{"formula": "rhombohedral GeSb2S4", "sg": "R3m", "xc": "r2SCAN+rVV10", "remark": "doubtful: the gap is so narrow that the bands may be inverted", "harmonic average of the effective mass of holes over crystal directions [m0]": 1.758}
{"formula": "cubic lanthanum zinc titanium oxide La2ZnTiO6", "sg": "Fm-3m", "xc": "vdW-DF-C09", "theoretical lowest direct band-gap energy E_dir [eV]": 2.780, "observed": "La2ZnTiO6 (P21/c): band gap 3.9 eV (powder, diffuse reflectance)"}
{"formula": "cubic intermetallic ZrW2", "sg": "Fd-3m", "case": "under biaxial strain of -3.6% in the (001) plane, other dimensions fixed", "xc": "GGA-PBE", "average nearest-neighbor distance [angstrom]": 2.763, "shortest W–neighbor distance in the first coordination shell [angstrom]": 2.609, "longest W bond length in the first coordination shell [angstrom]": 2.658}
{"formula": "tetragonal Al3P2As", "sg": "I-4m2", "xc": "GGA-PBEsol", "static dielectric constant κ": 10.9}
{"formula": "trigonal Al3PAs2", "sg": "P3m1", "xc": "GGA-PBEsol", "lowest zone-center optical phonon frequency (negative if imaginary) [cm⁻¹]": 65.29, "⟨ε∞⟩": 9.076, "directionally averaged long-wavelength refractive index": 3.013, "ne − no": 0.000}
{"formula": "orthorhombic niobium tungsten molybdenum selenide NbW2MoSe8", "sg": "Imm2", "case": "biaxial ε∥ = +0.75%, (010) plane", "xc": "optB88-vdW", "theoretical energy gap [eV]": 0.00}
{"formula": "TaNi3", "sg": "Pmmn", "xc": "LDA", "remark": "doubtful: it includes the strain energy of another functional's geometry", "ΔHf [eV atom⁻¹]": -0.39}
{"formula": "hexagonal titanium mercury lead carbide Ti4HgPbC2", "sg": "P-6m2", "case": "biaxial ε∥ = -1%, (11-20) plane", "xc": "revPBE", "DOS near EF (about ±0.2 eV) [states/eV per atom]": 0.390}
{"formula": "CdBa2Ca2Pd3O8", "sg": "P4/mmm", "xc": "MACE-MPA-0 (machine-learned potential)", "remark": "without LO-TO splitting", "maximum zone-center phonon frequency (no LO-TO splitting) [cm⁻¹]": 658}
{"formula": "Sc2Bi2AsCl", "sg": "P3m1", "xc": "LDA", "remark": "doubtful: it includes the strain energy of another functional's geometry", "ΔHf [eV atom⁻¹]": -0.67}
{"formula": "rhombohedral MgGeSi2O6", "sg": "R3", "xc": "GGA-PBE", "atomic volume [Å³ per atom]": 13.1}
{"formula": "trigonal Pb5C3Ge2", "sg": "P3m1", "case": "external pressure of 1 GPa", "xc": "GGA-PBEsol", "atomic volume [Å³ per atom]": 22.2}
{"formula": "rhombohedral LiSbOTe", "sg": "R3m", "xc": "GGA-PBEsol", "ΔHf [eV atom⁻¹]": -0.76}
{"formula": "hexagonal magnesium cobalt arsenide Mg5Co9As7", "sg": "P-6", "xc": "GGA-PBEsol", "DOS near EF (about ±0.4 eV) [states/eV per atom]": 0.716}
{"formula": "TaNbRu5Co", "sg": "Immm", "case": "+3% uniaxial strain along [100], other dimensions held", "xc": "GGA-PBEsol", "DOS near EF (about ±0.2 eV) [states/eV per atom]": 1.226}
{"formula": "SnSi5C6", "sg": "P3m1", "case": "+2.4% biaxial strain in the (0001) plane", "xc": "HSE06@PBE", "theoretical energy gap [eV]": 1.98}